Calculated properties

Task: estimate the r2SCAN result for Pb2SiO3(TeO3) (Pmc21).
Answer: formation energy -1.75 eV per atom

Task: estimate the r2SCAN+rVV10 result for Cs2NpBr6 (Fm-3m).
Answer: formation energy -1.94 eV per atom
Experiment gives Cs2NpBr6 (Fm-3m) a formation enthalpy of -1.937 eV/atom (298.15 K, selected value of the NEA critical review).

Q: What does HSE06 give for RbLuW2O8 (I-4)?
A: The formation energy is -2.43 eV per atom.

Q: What does PBE give for LuNiGe2 (Immm)?
A: The formation energy is -0.63 eV per atom.

Q: What does PBE give for YFe2B2 (Fddd)?
A: The formation energy is -0.41 eV per atom.

Task: estimate the r2SCAN+U result for NiCrAc2O6 (I4/mmm).
Answer: formation energy -2.85 eV per atom

Task: estimate the r2SCAN+rVV10 result for manganese chromite (Fd-3m).
Answer: formation energy -2.39 eV per atom

Task: estimate the r2SCAN+U result for Mn2TeO6 (R3).
Answer: formation energy -1.62 eV per atom